Computed values

When Bi₂OSr₄ (I4/mmm) is calculated with r2SCAN+rVV10, the shear modulus is 29.5 GPa and the elastic modulus is 72.1 GPa.

When Fe₂O₇P₂ (P2₁/c) is calculated with r2SCAN+U, the density is 3.89 g/cm^3 and the energy above the convex hull of competing phases is -19 meV/atom.

When Ga₂Sr₅ (C2/c) is calculated with r²SCAN, the formation energy is -0.28 eV per atom.

When anti-Ruddlesden-Popper OP₂Sr₄ (I4/mmm) is calculated with derived from diffusion Monte Carlo on cohesion (with LDA's fixed nodes) and from the RPA on formation and cohesion (on r2SCAN's orbitals), the RPA underestimate of E_coh is 0.08 eV per atom.

When Al₄FeTb (P2₁/m) is calculated with r²SCAN (remark: 4f moments left out), the net magnetic moment μ is 0.00 μB per atom.

We ran r²SCAN on Heusler MnPbRh₂ and found that its density is 12.10 g/cm^3, its energy above the convex hull of competing phases is 4 meV/atom, its cohesive energy is 4.52 eV per atom and its density of states at the Fermi energy is 0.32 per eV per atom.

We ran r²SCAN on Fe₄Mn(101) (Fmmm) and found that its surface formation energy is 2.12 J/m2.

In experiments on Nb2O6Sn (C2/c), the volume is 12.87 Å³/atom (diffraction). When foordite Nb₂O₆Sn is calculated with r²SCAN, the V/N is 13.0 Å³ per atom.

When CdCr₂S₄ thiospinel(100) is calculated with r²SCAN, the surface formation energy is 0.85 J/m2.

We ran r²SCAN on the (0001) surface of ilmenite-type ZnSiO3 (R-3) and found that its ionization potential is 6.19 eV.

When B₃Cr₅ (I4/mcm) is calculated with PBEsol, the bulk modulus B_0 is 314 GPa.

We ran r²SCAN on Al₃Cr₄ (I4/mmm) and found that its maximum local magnetic moment is 3.31 μB, its saturation magnetization is 0.00 T, its magnitude of the spin polarization at the Fermi level is 0.00 % and its energy by which FM order is favored over the best competing order is -164 meV per magnetic atom.

When GeTbTi (P4/nmm) is measured, the volume is 20.76 Å³/atom (diffraction). We ran r²SCAN on CeScSi-type GeTbTi (without spin polarization) and found that its V/N is 21.1 Å³ per atom.

We ran r²SCAN on O₅Ru₂(310) (C2/c) and found that its surface formation energy is 1.17 J/m2.

When the (110) surface of Cu2Al2Te3Se (C2) is calculated with r2SCAN+rVV10, the surface formation energy is 0.55 J/m2.

We ran r²SCAN on N₄YZr₄(100) (I4/m) and found that its workfunction is 2.67 eV.

When stillwellite-type BO₅PSr is calculated with evGW0 from r2SCAN, the evGW0 direct band gap is 9.29 eV.

When C₄F₆O₄Ru (P-1) is calculated with HSE06, the theoretical VBM–CBM gap is 2.11 eV.

We ran r2SCAN+rVV10 on CdHgSeTe (R3m) and found that its shear modulus is 13 GPa and its elastic modulus is 37 GPa.

When AsCuGa₂S₂ (I-4m2) is calculated with r2SCAN+rVV10, the formation energy is -0.58 eV per atom.

When CCo₃CuLa (P6/mmm) is calculated with r²SCAN, the shear modulus is 75.7 GPa and the elastic modulus is 195 GPa.

When Ge3As2Se6 (R-3m) is calculated with r2SCAN+rVV10, the density is 5.67 g/cm^3, the energy above the convex hull of competing phases is 112 meV/atom and the cohesive energy is 3.27 eV per atom.

Experiment gives Mg2O4Si (forsterite, Pnma) a band gap of 8.7 eV (300 K, normal-incidence specular reflectance). We ran HSE06 on Mg₂O₄Si (Cmc2₁) and found that its theoretical VBM–CBM gap is 6.75 eV.

When BaTe₃Zr (Pnma) is calculated with HSE06, the theoretical VBM–CBM gap is 0.29 eV.